Computed values

| Formula | Symmetry | System | Method | Remark | Result | expt. |
|---|---|---|---|---|---|---|
| tetragonal ZrO₂ | - | ε_biax = +1.2% in the (001) plane | DFT-PBEsol | - | a 3.630 Å; cell length c 5.152 Å; ρ_calc 6.029 g/cm^3; mean nearest-neighbor separation 2.088 Å; minimum distance from Zr to its nearest neighbors 2.088 Å; longest Zr–neighbour distance in the first coordination sphere 2.088 Å | unstrained ZrO2 (tetragonal, P42/nmc): a = 5.11 Å (face-centred fluorite-type cell), density = 6.1 g/cm³ (high-temperature form) |
| Na₂GeO₃ | Cmc2₁ | external pressure of 10 GPa | AM05 | - | electron effective mass 0.44 mₑ | - |
| CuInW2O8 | P2 | - | SevenNet-0 (machine-learned potential) | - | VRH shear modulus G 33.60 GPa; aggregate Young's modulus Y (VRH) 91.47 GPa; Poisson's ratio (Hill) 0.361; polycrystalline longitudinal elastic wave velocity vl 4.499 km s⁻¹; aggregate shear-wave velocity VS 2.099 km s⁻¹; elastic-constant Debye temperature TD 305.4 K | - |
| CuAlO₂ | P3m1 | - | MACE-MPA-0 (machine-learned potential) | - | lowest optical-branch frequency at the BZ center (negative for an imaginary mode) 100.9 1/cm | - |
| SnTe | Fm3̄m | with the lattice vectors of GeTe | DFT-PBE | doubtful | density of states within about 0.2 eV of the Fermi energy 0.040 states/eV per atom | - |
| ordered Sc₀.₅In₀.₅N | P4/mmm | +1% uniaxial deformation along [110] | DFT (r2SCAN) | - | E_strain 0.878 meV per atom; uniaxial stress (+ tensile, − compressive) 2.511 GPa | - |
| MgTl₂As₂ | R3̄m | - | DFT-PBE | - | E_form -0.08 eV atom⁻¹ | - |
| CaI₂ | P4₂/mnm | - | MACE-MPA-0 (machine-learned potential) | - | volume 44.0 Å³ per atom | - |
| Tl₂AgTiF₆ | Fm3̄m | ε_biax = +0.5% in the (001) plane | DFT-PBE | - | E_strain -0.147 meV per atom; half-trace of the in-plane stress tensor (compression negative) 0.165 GPa | - |
| Pb2SSe | R-3m | +0.5% biaxial strain in the (0001) plane | DFT-PBE | - | E_strain 0.340 meV per atom; half-trace of the in-plane stress tensor (compression negative) 0.378 GPa | - |
| HgTe | P6₄22 | - | DFT-PBE | - | ρ_calc 8.277 g/cm^3; mean nearest-neighbor separation 2.913 Å; a 4.680 Å; cell length c 10.41 Å; mean distance between the mercury site and the 4 closest atoms 2.913 Å | HgTe (F-43m): density = 8.079 g/cm³ (single crystal, 290 K) |
| VReSe₂S₂ | - | isolated sheet, uniaxially strained in-plane by +1%, normal to a shortest lattice vector, remaining dimensions unchanged | PW91 | - | calculated lowest direct bandgap 1.167 eV | - |
| Ti₂TaNbB₈ | Pmmm | - | PET-OMat-S (machine-learned potential) | - | E_form -0.88 eV atom⁻¹ | - |
| TaSi₃C₄ | P3m1 | - | GFN1-xTB (tight binding) | without LO-TO splitting | highest optical phonon frequency at Γ 808 1/cm | - |
| In₅GaN₆ | P31m | - | PET-OMat-S (machine-learned potential) | - | E_form -0.05 eV atom⁻¹ | - |
| Lu₃In₂P₅ | C2/m | - | DFT-PBEsol | - | density of states within about 0.2 eV of the Fermi energy 0.155 states/eV per atom | - |
| Mg2PI | R3m | on the lattice of Mg2PBr | SevenNet-l3i5+D3(BJ) (machine-learned potential) | - | VRH shear modulus G 10.09 GPa; aggregate Young's modulus Y (VRH) 28.28 GPa; elastic modulus C11 82.45 GPa; elastic modulus C12 62.63 GPa; elastic modulus C13 23.55 GPa; elastic modulus C33 64.23 GPa | - |
| HfTeF₂ | P4/mmm | ε_biax = +2% in the (001) plane | PET-MAD-S 1.6 (machine-learned potential) | - | volume 24.9 Å³ per atom | - |
| Sr₂SnTiO₆ | I4/m | - | DFT (r2SCAN) | - | calculated band-gap energy 3.60 eV | - |
| SrFeO₂ | P4/mmm | ε_biax = +1.6% in the (001) plane | DFT-PBE | - | magnetic moment per atom 0.77 Bohr magnetons per atom | - |
| LiCuIn₂Te₄ | I4̄ | ε_biax = +3% in the (001) plane | hybrid DFT (HSE06) | - | calculated lowest direct bandgap 1.339 eV | - |
| rock-salt TiN | Fm3̄m | - | DFT-PBEsol | - | volume 9.3 Å³ per atom | volume = 9.51 Å³/atom (diffraction) |
| orthorhombic tridymite (SiO2) | C2221 | +4.5% uniaxial strain along [010] | r²SCAN+D3(BJ) | - | E_strain 7.021 meV per atom; uniaxial stress (+ tensile, − compressive) 3.724 GPa | - |
| Pb₂SbNbO₆ | Amm2 | - | DFT-PBE | - | longest O–neighbour distance in the first coordination sphere 1.995 Å | - |
| ZnMnTe₂ | Pmmm | - | DFT-PBE | - | magnetic moment per atom 0.00 Bohr magnetons per atom | - |
| PdNiGeSi | Pmc2₁ | +2.4% uniaxial deformation along [100] | DFT (LDA) | - | calculated band-gap energy 0.00 eV | - |
| alpha-Hg₃S₂Cl₂ | - | - | PBE+D3(BJ) | without LO-TO splitting | highest optical phonon frequency at Γ 301 1/cm | - |
| Ge₂SbGaS₅ | P3m1 | - | rev-vdW-DF2 | doubtful: the gap is so narrow that the bands may be inverted | hole effective mass (harmonic mean over directions) 0.689 mₑ | - |
| Ta₂CO | P6̄m2 | - | DFT-PBE | - | volume 11.4 Å³ per atom | - |
| HgZnS2 | P3m1 | - | DFT-PBEsol | without LO-TO splitting | highest optical phonon frequency at Γ 331 1/cm | - |
| ordered GaTe₀.₅Se₀.₅ | P3m1 | - | DFT (LDA) | - | elastic modulus C33 32.10 GPa; elastic modulus C44 12.09 GPa; Poisson's ratio (Hill) 0.240 | - |
| ordered In₀.₅Ga₀.₅S | P6₃mc | - | DFT (LDA) | - | calculated lowest direct bandgap 0.748 eV | - |